Q: What does SevenNet-l3i5 (machine-learned potential) give for IrAlO4 (Cmmm, #65)?
A: The G_VRH is 95.38 GPa, the Young's modulus (Voigt–Reuss–Hill average) is 249.8 GPa, the Poisson's ratio from the Hill-averaged bulk and shear moduli is 0.310, the longitudinal sound speed in the polycrystalline material is 6.700 km s⁻¹, the vt (polycrystal) is 3.518 km s⁻¹ and the θD^el is 540.7 K.

Task: estimate the LDA+SOC result for GaAl2N3 (I4/mmm, #139) (-1.6% biaxial strain parallel to (001)).
Answer: calculated smallest valence-to-conduction band gap at the same k-point 3.562 eV
In experiments on GaAl2N3 (alloy, P63mc), the band gap is 4.87 eV (film, optical transmittance and reflectance).